Simulation summary

Q: What does r²SCAN+rVV10 give for the (310) surface of TlGeTe2 (I4/mcm)?
A: The surface energy per unit area is 0.38 J/m^2.

Q: What does r²SCAN+U give for Mg3FeAlGeO8 (R3m)?
A: The magnetic moment is 0.00 μB per atom.

Q: What does r²SCAN give for DyBi2O4I (P4/mmm)?
A: The density is 8.65 g/cc and the formation energy ΔEcp relative to the most competing phases is -57 meV per atom.

Q: What does HSE06 give for rhombohedral LiTl₂ZnScTe₄ (R3m, #160)?
A: The theoretical smallest direct gap is 1.34 eV.

Q: What does r²SCAN give for Sr4HfO6 (R-3c)?
A: The E_form is -3.22 eV atom⁻¹.

As measured, WS2 (P63/mmc) has a bulk modulus of 61 GPa.
Task: estimate the r²SCAN+rVV10 result for 3R-tungsten disulfide (R3m, #160).
Answer: bulk modulus 60 GPa

Q: What does anisotropic Eliashberg theory in r²SCAN give for orthorhombic YTcRu (Cmcm, #63)?
A: The anisotropic Eliashberg Tc with the r2SCAN functional (incl. SOC correction, if any) is 3.4 K.

Q: What does r²SCAN give for Re4Al7Ge (P4mm)?
A: The maximum local magnetic moment is 0.41 μB, the magnetization is 0.16 T, the magnitude of the spin polarisation P at the Fermi energy is 60 % and the magnetic energy difference ΔE = E_other − EFM (lowest-energy other order) is 17 meV per magnetic atom.

Q: What does Meep, on r²SCAN with the gap of HSE06 give for 3R-MoTe2 (R3m)?
A: The wire-grid polarisation extinction ratio for 365 nm light is 46.9 dB and the wire-grid polarizer transmittance at 365 nm is 60 %.

Q: What does r²SCAN give for hexagonal ZrTiSi (P6̄2m, #189)?
A: The ρ(300 K) for 8 nm × 8 nm wire from r2SCAN is 26.5 uOhm cm.

Task: estimate the r²SCAN result for the (110) facet of tetragonal ZnBeSi₂N₄ (I4̄, #82).
Answer: surface energy per unit area 2.43 J/m^2

Experiment gives SrIn2S4 (Fddd) a volume of 25.66 Å³/atom (diffraction).
Q: What does HSE06 give for SrIn2S4 (Fddd)?
A: The volume per atom is 26.3 A^3/atom.

Q: What does r²SCAN+U give for monoclinic Ag₂Ni₄MnFePd₂(PO₄)₆ (C2, #5) (remark: the magnetic order is undecided)?
A: The magnetic moment is 0.03 μB per atom.

Task: estimate the GGA-PBEsol result for Hf4RhN2 (I4/mmm).
Answer: volume per atom 14.5 A^3/atom

Task: estimate the r²SCAN+U result for orthorhombic Pt₂TiO₆ (Pbcn, #60).
Answer: r2SCAN+U phonon thermal conductivity in the a direction at room temperature from Boltzmann transport theory 15.84 W/m-K, r2SCAN+U phonon thermal conductivity in the b direction at room temperature from the Boltzmann transport equation 25.47 W/m-K, κL along c at room temperature (r2SCAN+U, phonon BTE) 31.22 W/m-K, maximum directional κL at room temperature from the r2SCAN+U phonon Boltzmann transport equation 31.22 W/m-K, Λ50 (r2SCAN+U phonon BTE, 300 K) 127.1 nm and average κL at room temperature without isotope scattering (r2SCAN+U, phonon BTE) 24.43 W/m-K

Q: What does r²SCAN give for trigonal Re₆OsIr (P3̄m1, #164)?
A: The shear modulus G is 221 GPa and the elastic modulus (E) is 560 GPa.

Task: estimate the r²SCAN result for Mn2BeB (Amm2).
Answer: density 5.85 g/cc, formation energy ΔEcp relative to the most competing phases 112 meV per atom, cohesive energy 4.32 eV atom⁻¹ and density of states at the Fermi level 0.41 per eV per atom

Q: What does HSE06, on the structure from r²SCAN give for monoclinic Mn₂TiO₆ (C2/m, #12)?
A: The electronic dielectric constant is 6.65.

Task: estimate the r²SCAN result for monoclinic Mg₂HfZr₃N₆ (C2/m, #12).
Answer: bulk modulus 222 GPa

Q: What does r²SCAN give for the (121) facet of tetragonal NiPtS₂ (P4₂/m, #84) (without spin polarization)?
A: The surface energy per unit area is 0.99 J/m^2.

Q: What does r²SCAN give for hexagonal MgNb₂N₃ (P6₃22, #182)?
A: The volume per atom is 10.3 A^3/atom.

Q: What does r²SCAN give for the (21-30) surface of Sc2GeN (P63/mmc)?
A: The work function φ is 2.90 eV.

Q: What does r²SCAN+U give for rhombohedral CuCmO₂ (R3̄m, #166)?
A: The density is 8.44 g/cc and the formation energy ΔEcp relative to the most competing phases is 32 meV per atom.

Task: estimate the r²SCAN result for rhombohedral Ba₆Bi₇O₂₁ (R3̄, #148).
Answer: E_form -1.86 eV atom⁻¹